Computed values

formula  space group  case  functional  remark  result  measured
GaAgLa<sub>4</sub>O<sub>8</sub>  C2/m  -  PBEsol  doubtful  hole effective mass (harmonic mean over directions) 0.927 m_0  -
chalcopyrite silver aluminum telluride  -  (001)-plane biaxial strain: +0.75%  PBE  -  unit cell dimension a 6.457 Å; length of lattice vector c 12.12 Å; density ρ 5.126 g/cm^3; nearest-neighbor distance averaged over all atoms 2.703 Å; shortest bond length from Te to its first coordination sphere 2.664 Å; maximum distance from Te to its first-shell neighbors 2.821 Å  unstrained AgAlTe2 (chalcopyrite, I-42d): a = 6.309, c = 11.85 Å (298 K)
PbSi3C2Ge2  Cmm2  -2% uniaxial strain along [001]  LAK  -  near-Fermi-level density of states (DOS, window half-width ≈ 0.2 eV) 0.252 states/eV per atom  -
Zr<sub>3</sub>HfO<sub>8</sub>  I-42m  (110)-plane biaxial strain: +0.8%  PBE  -  strain perpendicular to the (110) plane -0.687 %  -
PtRu<sub>3</sub>  P-6m2  (0001)-plane biaxial strain: -0.5%  PBE  -  near-Fermi-level density of states (DOS, window half-width ≈ 0.2 eV) 1.040 states/eV per atom  -
Re3B  Cmcm  -2.25% biaxial strain in the (001) plane  r2SCAN  doubtful  E(ε) − E(0) 23.60 meV/atom  -
Cd<sub>2</sub>Pb<sub>8</sub>S<sub>5</sub>Te<sub>5</sub>  Cm  -  SevenNet-0 (machine-learned potential)  -  formation enthalpy -0.46 eV per atom  -
BeCdSSe  P3m1  -  PET-MAD-S 1.6+D3(BJ) (machine-learned potential)  without LO-TO splitting  maximum zone-center phonon frequency (no LO-TO splitting) 530 cm-1  -
LuYLa<sub>2</sub>O<sub>6</sub>  Pm  -3.6% strain applied along the [010] axis  PBE  doubtful  hole effective mass (harmonic mean over directions) 3.140 m_0  -
zinc silicate phase II  -  +1.5% biaxial strain in (001), no Poisson relaxation  rigid-ion Morse (force field)  -  E(ε) − E(0) 4.358 meV/atom; average of the two in-plane principal stresses (tension taken as positive) 3.998 GPa  -
Hf<sub>2</sub>Sr<sub>2</sub>SiCl<sub>5</sub>  Immm  -  PBEsol  -  formation enthalpy -1.58 eV per atom  -
NiAs-type scandium monotelluride  P6<sub>3</sub>/mmc  (0001)-plane biaxial strain: +3%  AM05  doubtful  mean magnitude of the group velocity on the Fermi surface 3.439 10⁵ m/s  -
HfSi<sub>5</sub>N<sub>8</sub>  R-3m  -  PBE  -  hole effective mass (harmonic mean over directions) 0.616 m_0; VRH shear modulus G 184.6 GPa; E<sub>Hill</sub> 444.1 GPa; elastic modulus C<sub>11</sub> 536.9 GPa; elastic modulus C<sub>12</sub> 134.5 GPa  -
Ti<sub>2</sub>ZrHfSe<sub>8</sub>  P3m1  (0001)-plane biaxial strain: -1%  rev-vdW-DF2  -  volume 22.8 A^3/atom  -
CdBe4S3Se2  R3m  -  r2SCAN  -  hole effective mass (harmonic mean over directions) 0.697 m_0  -
BaSrTi2O6  Cm  -1% uniaxial strain along [010]  rVV10  -  computed lowest direct bandgap 2.154 eV  BaSrTi2O6 (alloy, Pm-3m): smallest direct gap = 3.96 eV (film, optical transmittance)
TiZnCdSe<sub>4</sub>  I-4  (001)-plane biaxial strain: +3%  PBEsol  -  volume 25.7 A^3/atom  -
orthorhombic ruthenium diboride  -  -  PET-OMAD-S (machine-learned potential)  -  formation enthalpy -0.32 eV per atom  -
titanium monoantimonide  Fm-3m  -  PET-OMAD-S (machine-learned potential)  -  E − E(P63/mmc) 161.2 meV/atom  -
In<sub>2</sub>GaBSb<sub>4</sub>  Pm  -  PBE  -  average Sb-site bond length (first coordination sphere) 2.644 Å  -
Ru5Co  P-6m2  -  PBEsol  doubtful  magnetic moment per atom 0.17 Bohr magnetons per atom  -
Sn<sub>2</sub>InAu  P-3m1  -  PBE  -  volume 27.9 A^3/atom  -
Ba3SrZr2O8  Amm2  -1.5% uniaxial strain along [001]  PBE  doubtful  conduction-band effective mass 0.53 m_0  -
B<sub>2</sub>NAs  P-6m2  at the lattice parameters of B<sub>2</sub>NP  LDA+SOC  -  near-Fermi-level density of states (DOS, window half-width ≈ 0.2 eV) 0.010 states/eV per atom  -